{"compound": "r-BS", "space_group": "R3̄m, #166", "method": "BEEF-vdW", "volume [Å³/atom]": 14.6}
{"compound": "Sr-Hg-Sn compound Sr₂HgSn", "space_group": "Pm3̄m, #221", "method": "PET-OMAD-S (machine-learned potential)", "volume [Å³/atom]": 31.0}
{"compound": "GaAl₂PAs₂", "space_group": "Imm2, #44", "method": "DFT (r2SCAN)", "volume [Å³/atom]": 22.0}
{"compound": "SnPtS₄ (tin platinum sulfide)", "space_group": "P3m1, #156", "method": "rev-vdW-DF2", "volume [Å³/atom]": 21.1}
{"compound": "Sc-Ta-Bi compound ScTaBi", "space_group": "I4/mmm, #139", "method": "DFT (PBEsol)", "volume [Å³/atom]": 21.6}
{"compound": "HfPt2S2Se4", "space_group": "P3m1", "system": "-2.4% biaxial strain in the (0001) plane", "method": "r2SCAN+D3(BJ)", "volume [Å³/atom]": 21.4}
{"compound": "Ag-Cu-Ni-Sn compound AgCu₄NiSn₂", "space_group": "Pm, #6", "method": "DFT (PBEsol)", "volume [Å³/atom]": 14.3}
{"compound": "Bi₂O₂Se", "space_group": "I4/mmm, #139", "method": "hybrid DFT (HSE06)", "volume [Å³/atom]": 18.4, "observed": "volume = 18.49 Å³/atom (diffraction)"}
{"compound": "La₇YO₁₂ (lanthanum yttrium oxide)", "space_group": "Pm, #6", "system": "under biaxial strain of +1.6% in the (001) plane", "method": "hybrid DFT (HSE06)", "volume [Å³/atom]": 15.8}
{"compound": "LaY₃Si₄ (lanthanum yttrium silicide)", "space_group": "Pm, #6", "system": "Amm2 site ordering, fraction of unlike pairs = 39%", "method": "PET-OMAD-S (machine-learned potential)", "volume [Å³/atom]": 22.0}
{"compound": "CF₄", "space_group": "C2/c, #15", "method": "PET-OMAD-S+D3(BJ) (machine-learned potential)", "volume [Å³/atom]": 14.8, "observed": "volume = 13.28 Å³/atom (diffraction)"}
{"compound": "NaZnBiSb (sodium zinc bismuth antimonide)", "space_group": "I4/mmm, #139", "method": "DFT-LDA", "remark": "doubtful: it relaxed to a cell whose proportions differ from the given one's by over 8%", "volume [Å³/atom]": 24.3}